Crystal & Symmetry & Case & Functional & Remark & Result & experimental value \\
\hline
W2MoSeS5 & - & two-dimensional structure & PBEsol & - & average distance from each atom to its closest neighbor 2.409 Å; thickness between the outermost atoms 3.288 Å; a 5.480 Å; length of lattice vector b 9.492 Å; mean Mo–neighbor distance (6 nearest neighbors) 2.418 Å; mean W–neighbor distance (6 nearest neighbors) 2.417 Å & - \\
trigonal GaBP2 & #156 & neutral vacancy on the B sublattice (V_B), supercell of 36 atoms & PBEsol & doubtful & total spin magnetic moment of the cell 0.019 μB; maximum spin magnetic moment on a single atom 0.002 μB & - \\
(001) monoclinic Al-Cu compound Al2Cu surface & #12 & thickness t = 18.0 Å & PBE & - & average distance from each atom to its closest neighbor 2.620 Å; extent of the slab's atomic coordinates along the surface normal 15.96 Å; shortest nearest-neighbor distance 2.584 Å & - \\
monoclinic Al3N2As & #8 & Te at the As position (Te_As), 1 in every 5 substituted & r2SCAN & - & DOS near EF (about ±0.4 eV) 0.101 states/eV per atom & - \\
hexagonal MoSTe & #186 & two-dimensional structure, 5-layer-thick film & HSE06 & doubtful & vacuum work function 3.24 eV & - \\
alpha-germanium selenide & - & two-dimensional structure, 2-layer-thick film & LDA (VWN) & - & calculated band gap Eg 0.92 eV & GeSe (Pnma): band gap 1.26 eV (nanostructure, 4 layers, diffuse reflectance) \\
(11-20) hexagonal Sr-La compound SrLa surface & #187 & thickness t = 5.8 Å & PBE & - & DOS near EF (about ±0.2 eV) 1.105 states/eV per atom & - \\
rhombohedral Ge5Si7 & #146 & P at the Ge position (P_Ge) (site 5 of 5), 1 in every 10 substituted & PBEsol & - & energy of substitution 0.23 eV & - \\
platinum chromium antimonide PtCrSb2 & - & film with its surfaces parallel to the (10-10) planes, ≈7-Å-thick layer & LDA & - & magnetization M 0.77 Bohr magnetons per atom & - \\
rhombohedral BeGeAs2 & #160 & B at the Be position (B_Be), 1 in every 7 substituted & RPBE+D3 & doubtful: it includes the strain energy of another functional's geometry & energy of substitution 1.16 eV & - \\
Sc-Pb compound Sc2Pb & - & film with its surfaces parallel to the (10-10) planes, ≈9-Å-thick layer & PBEsol & - & vacuum work function 3.31 eV & - \\
(11-20) trigonal BeCdSeTe surface & #156 & thickness t = 10.4 Å & PBE0@PBE & - & CBM depth below vacuum 3.30 eV & - \\